With r2SCAN+D3(BJ), we obtain for Nb4Si3GeTe4 (I-42m) a softest optical mode frequency at q = 0 (negative if unstable) of 75.11 cm-1.

With AK13, we obtain for Mg3CdSeTe3 (P3m1) an orientationally averaged effective hole mass (harmonic average) of 0.561 mₑ.

With DFT (r2SCAN), we obtain for beta-PdBi2 a volume of 25.3 Å3/atom. When PdBi2 (I4/mmm) is measured, the volume is 24.46 Å³/atom (diffraction).

With DFT (r2SCAN), we obtain for Ga3AlSe6 (P1) (remark: doubtful) an orientationally averaged effective hole mass (harmonic average) of 0.608 mₑ.

With hybrid DFT (HSE06), we obtain for ScInAu2Se3S (P1) a calculated minimum direct band gap of 1.968 eV.

With DFT (LDA), we obtain for NiRh2Ta (P4/mmm) (remark: without LO-TO splitting) a top zone-centre optical mode of 241 cm-1.

With PET-MAD-S 1.6 (machine-learned potential), we obtain for La3Ba (P4/mmm) a bulk modulus B of 19 GPa.

Calculations on Fr6Se2IBr (P-6m2) (-1% biaxial strain in the (0001) plane) with DD-r2SCANH yield a calculated minimum direct band gap of 3.376 eV.

Calculations on GaAl3Nb4Zr4 (Amm2) with SOGGA11 yield a density of states N(E) averaged over approximately EF ± 0.4 eV of 0.854 states/eV per atom.

Calculations on AgW4 (I4/mmm) with DFT (LDA) yield a calculated electronic band gap of 0.00 eV.

With DFT (PBEsol), we obtain for SnWNbP (Imm2) a softest optical mode frequency at q = 0 (negative if unstable) of 124.3 cm-1, an electron-phonon coupling constant λ of 0.179 and an electronic MFP λe (T = 300 K) of 13.31 nm.

Calculations on K2TeBr4I2 (I4/m) with HISS yield a calculated electronic band gap of 2.60 eV.

Calculations on Rb4AuBr3 (Cmmm) with vdW-DF-cx yield a softest optical mode frequency at q = 0 (negative if unstable) of 22.49 cm-1.

With DFT (PBEsol), we obtain for AlGa2P3 (I-4m2) (P = 1.5 GPa) a softest optical mode frequency at q = 0 (negative if unstable) of 93.09 cm-1, a directionally averaged lattice thermal conductivity κL at 300 K of 47.11 W m-1 K-1, an in-plane (⊥ c) lattice thermal conductivity at 300 K of 50.13 W m-1 K-1 and an average lattice thermal conductivity of the isotopically pure crystal at 300 K of 48.35 W m-1 K-1.

Calculations on SnPdPr (P-62m) with DFT (PBEsol) yield a net magnetic moment μ of 0.72 μB/atom.

Calculations on CdZnTe2 (P-4m2) ((4,4) superlattice) with DFT (PBEsol) yield a calculated electronic band gap of 0.83 eV.

Calculations on GaMn (P2_13) with PBEsol+SOC yield a calculated electronic band gap of 0.00 eV.

With DFT (PBEsol), we obtain for MoCr3V6 (Amm2) a density of states N(E) averaged over approximately EF ± 0.4 eV of 1.139 states/eV per atom, a largest normal-mode wavenumber at the simulation cell's Brillouin-zone center of 310.7 cm-1 and an excess enthalpy over a mechanical mixture of I4/mmm V3Cr2 and I4/mmm V3Mo2 of 15.35 meV per atom.

With TASK, we obtain for Ba2Sc2O5 (P4/mmm) (at 9 GPa) a calculated electronic band gap of 3.07 eV.

Calculations on Al2In4NSb3As2 (Pm) with DFT (PBEsol) yield an arithmetic mean of the Voigt and Reuss shear moduli of 25.15 GPa, a Hill Young's modulus EH of 65.72 GPa, a largest normal-mode wavenumber at the simulation cell's Brillouin-zone center of 487.4 cm-1, an excess enthalpy over a mechanical mixture of Pm In4Al2NSb5 and Pm In4Al2NAs5 of -2.400 meV per atom, a Poisson's ratio νH in the Hill approximation of 0.307 and a longitudinal wave speed cL in a polycrystal of 4.079 km s⁻¹.

Calculations on Ba2NF (R-3m) (P = 2 GPa) with GW (G0W0@PBE) yield a calculated electronic band gap of 1.77 eV.

With hybrid DFT (HSE06), we obtain for Fr6Te2SeS (P3) (remark: doubtful: it includes the strain energy of another functional's geometry) an excess enthalpy over a mechanical mixture of P-6 Fr3TeSe and P-6 Fr3TeS of 2.649 meV per atom.

With rev-vdW-DF2, we obtain for RbKNaRhH6 (P3m1) a volume of 16.9 Å3/atom.

With WC, we obtain for Nb2Ge (P-62m) (remark: doubtful: it includes the strain energy of another functional's geometry) a formation energy of -0.37 eV atom⁻¹.

Calculations on ScZrPSe (R3m) with PET-MAD-S 1.6 (machine-learned potential) yield a volume of 19.8 Å3/atom.

With DFT (r2SCAN), we obtain for Cu2LaMgGe2 (P-3m1) (at the lattice parameters of MgLaPd2Ge2) a phonon-limited in-plane resistivity ρab at 300 K of 28.40 μΩ cm, a c-axis ρe-ph at 300 K of 25.66 μΩ cm, an electron-phonon coupling constant λ of 0.418 and an electronic MFP λe (T = 300 K) of 6.812 nm.

With hybrid DFT (HSE06), we obtain for RbGeH2 (C2) a formation energy of -0.15 eV atom⁻¹.

Calculations on Al4GaInTe6 (Cm) with rMGGAC yield a calculated electronic band gap of 2.04 eV.

Calculations on CdSiPBi (I212121) with CAM-B3LYP yield a calculated minimum direct band gap of 2.661 eV.

With HISS, we obtain for Zn2Au2Pd (R-3m) (-1.5% isotropic strain within the (0001) plane) a calculated electronic band gap of 0.00 eV.

With LDA+SOC, we obtain for Sn2ZrS5Se (P3m1) a calculated electronic band gap of 0.45 eV.

Calculations on rutile VO2 with OFR2 yield a net magnetic moment μ of 0.33 μB/atom.